DFT results

NbCoPb (space group P6̄2m, #189) by DFT (PBEsol) → volume 16.7 Å³/atom
Hg3Zn5S6Se2 (space group P3m1), -0.8% biaxial strain in the (0001) plane by DFT (PBEsol) → volume 21.9 Å³/atom
CoNiSi (space group Pnma, #62), at 10 GPa by MACE-MPA-0 (machine-learned potential) → volume 10.2 Å³/atom
Os₄Al (space group I4/m, #87) by PET-OMat-S (machine-learned potential) → volume 14.4 Å³/atom
rocksalt potassium hydride by PET-OMat-S (machine-learned potential) → volume 23.2 Å³/atom; vs expt.: volume 23.15 Å³/atom (diffraction)
HfSiO₄ (hafnium(IV) silicate) (space group Cmmm, #65), -1.2% biaxial strain in the (010) plane by MACE-MPA-0 (machine-learned potential) → volume 10.0 Å³/atom; vs expt.: unstrained HfSiO4 (I41/amd): volume 10.73 Å³/atom (diffraction)
Pt2PdCo3 (space group P3m1) by HSE12 → volume 14.1 Å³/atom
C₄H₁₀N₁₂O₈ (space group C2/c, #15), at 3 GPa by rVV10 → volume 8.8 Å³/atom; vs expt.: C4H10N12O8 (C2/c) at ambient pressure: volume 10.27 Å³/atom (296 K, diffraction)
ZrNbW₄Cr₂N₄ (space group I4mm, #107), +1.2% uniaxial strain along [001] by DFT (PBEsol) → volume 11.6 Å³/atom
SnCd3Se4 (space group I4/mmm) by PET-MAD-S 1.6 (machine-learned potential) → volume 23.9 Å³/atom
Ti₂Ta₅ (space group I4/mmm, #139) by EAM (force field) → volume 18.0 Å³/atom
RbCrF₃ (space group C2/m, #12) by DFT (PBEsol) → volume 17.7 Å³/atom